Computed values

[rVV10] beta-quartz GeO2 (remark: doubtful: it includes the strain energy of another functional's geometry): relative total energy (C2221 phase taken as zero) = 43.83 meV/atom
[GLLB-SC] Ba2 F1 N1 (No. 164) (remark: doubtful): directionally averaged hole effective mass (harmonic mean) = 2.523 m_e
[r²SCAN] K1 O6 Sn2 Y1 (No. 38): unit cell dimension a = 8.098 Å, unit cell dimension b = 5.674 Å, lattice constant c = 5.768 Å, calculated density = 5.782 g/cc, mean NN distance = 2.132 Å, minimum distance from Y to its nearest neighbors = 2.316 Å
[rigid-ion Morse (force field)] B1 ZnO, (001) plane strained biaxially by +0.5%: volume per atom = 9.1 A^3/atom; vs experiment: unstrained ZnO (P63mc): volume = 11.90 Å³/atom (293 K, diffraction)
[LDA] Cr1 Pt1 Te4 (No. 10): electronic density of states near the Fermi level (within about 0.2 eV) = 0.402 states/eV per atom, near-E_F spin polarization = 19.71 %, largest local magnetic moment (spin contribution) = 2.745 Bohr magnetons
[PBE] Nb1 Si8 V2 W1 (No. 47), under 2 GPa: computed band gap = 0.00 eV
[PBE] Mn2AlB2 MAB phase (No. 65), [100] axis strained uniaxially by +1%: electronic density of states near the Fermi level (within about 0.2 eV) = 0.512 states/eV per atom, near-E_F spin polarization = 28.92 %, largest local magnetic moment (spin contribution) = 0.404 Bohr magnetons, strain energy per atom = 0.938 meV/atom, tension-positive uniaxial stress = 3.530 GPa; vs experiment: unstrained Mn2AlB2 (Cmmm): ordered moment = 0.71 μB (for Mn, 1.6 K, neutron powder diffraction)
[PBE] SrCaCo2O4 (I4/mmm), -0.75% biaxial strain in the (110) plane: unit cell dimension a = 5.420 Å, lattice constant c = 6.789 Å, calculated density = 5.155 g/cc, mean NN distance = 2.071 Å, minimum distance from Ca to its nearest neighbors = 2.550 Å, largest Ca–ligand distance in the first coordination shell = 2.569 Å
[PBE+D2] zinc-blende GaAs (No. 216), (001) plane strained biaxially by -2.4%: computed band gap = 0.71 eV; vs experiment: unstrained GaAs (sphalerite, F-43m): band gap = 1.43 eV (at Γ)
[PBEsol] ordered CuGa0.5Al0.5O2 (No. 164): volume per atom = 10.4 A^3/atom
[PBE] Co1 O2 Pt1 (No. 166): unit cell dimension a = 2.854 Å, lattice constant c = 17.90 Å, calculated density = 11.29 g/cc, mean NN distance = 1.938 Å; vs experiment: a = 2.82, c = 17.8 Å (delafossite)
[PET-OMAD-S (machine-learned potential)] Hf2 N5 Nb1 Zr2 (No. 139), under 10 GPa: volume per atom = 11.0 A^3/atom
[PET-OMat-S (machine-learned potential)] Cu1 Ru1 Se1 Te1 (No. 160) (remark: without LO-TO splitting): highest Γ-point phonon frequency = 173 cm^-1
[EAM (force field)] Al11 Ni1 Ta4 (No. 21) (remark: doubtful: it relaxed to a cell whose proportions differ from the given one's by over 8%; without LO-TO splitting): highest Γ-point phonon frequency = 325 cm^-1
[PBE] C2 Hf4 N3 Zr1 (No. 44), (001) plane strained biaxially by +3%: electronic density of states near the Fermi level (within about 0.2 eV) = 0.252 states/eV per atom, average of the two in-plane principal stresses (tension taken as positive) = 14.85 GPa
[HSE06@PBE] Ag1 Li1 Nb2 O6 (No. 155), [0001] axis strained uniaxially by +1%: computed band gap = 3.33 eV
[PET-OMAD-S+D3(BJ) (machine-learned potential)] α-Zn3P2: volume per atom = 17.3 A^3/atom; vs experiment: volume = 18.59 Å³/atom (diffraction)
[Stillinger-Weber (force field)] ordered Hg0.5Zn0.5Se (No. 156), (10-10) plane strained biaxially by -1.6%: strain energy per atom = 3.895 meV/atom, average of the two in-plane principal stresses (tension taken as positive) = -1.560 GPa
[rigid-ion Morse (force field)] Mg1 O3 Zn2 (No. 156): Voigt–Reuss–Hill shear modulus = 35.09 GPa, Hill Young's modulus E_H = 97.18 GPa, elastic constant C11 = 210.3 GPa, elastic constant C12 = 114.5 GPa, elastic constant C13 = 97.05 GPa, elastic constant C33 = 227.4 GPa
[HSE06@PBE] In2GaAlN4 (Cm), +2% biaxial strain in the (001) plane, other dimensions held: computed band gap = 1.53 eV
[PBE] Cd2 In2 O5 (No. 194), keeping the Zn2In2O5 lattice: CBM effective mass = 0.12 m_e
[optB88-vdW] ordered MoTe1.5S0.5, nanosheet, +4.8% in-plane biaxial strain: strain energy per atom = 53.74 meV/atom, mean in-plane stress (σ_xx + σ_yy)/2 (negative in compression) = 4.638 N/m
[mBJ] Ag1 As1 Hg1 S3 (No. 9): CBM effective mass = 0.57 m_e
[PBEsol] ordered InGa0.5Al0.5O3 (No. 187): Voigt–Reuss–Hill shear modulus = 83.27 GPa, Hill Young's modulus E_H = 218.2 GPa, elastic constant C11 = 289.3 GPa, elastic constant C12 = 152.4 GPa, elastic constant C13 = 135.9 GPa
[r²SCAN] rutile SnO2 (P42/mnm), +0.75% biaxial strain in the (110) plane: volume per atom = 12.3 A^3/atom; vs experiment: unstrained SnO2 (P42/mnm): volume = 11.92 Å³/atom (diffraction)
[PBEsol] Cd3 Na2 S4 (No. 215): formation energy per atom = -0.70 eV per atom
[rev-vdW-DF2] S2 Sn1, nanosheet: CBM effective mass = 0.42 m_e
[PBE] O4 Se1 Sr1 (No. 216): volume per atom = 18.2 A^3/atom; vs experiment: O4 Se1 Sr1 (P21/c): volume = 14.52 Å³/atom (diffraction)
[LDA] ordered Ge0.125Si0.875 (No. 38), [001] axis strained uniaxially by +0.5%: computed smallest valence-to-conduction band gap at the same k-point = 0.562 eV
[PBEsol] In4 N1 Sb3 (No. 156): calculated density = 5.908 g/cc, mean NN distance = 2.574 Å, unit cell dimension a = 4.334 Å, lattice constant c = 14.49 Å, mean distance between the nitrogen site and the 4 closest atoms = 2.436 Å
[PBEsol] ZrHf3N4 (C2/m): formation energy per atom = -1.89 eV per atom
[PBE] Fe5 Pt1 (No. 65): calculated density = 10.40 g/cc, mean NN distance = 2.510 Å, unit cell dimension a = 4.128 Å, unit cell dimension b = 8.895 Å, lattice constant c = 4.126 Å, mean distance between the iron site and the 12 closest atoms = 2.663 Å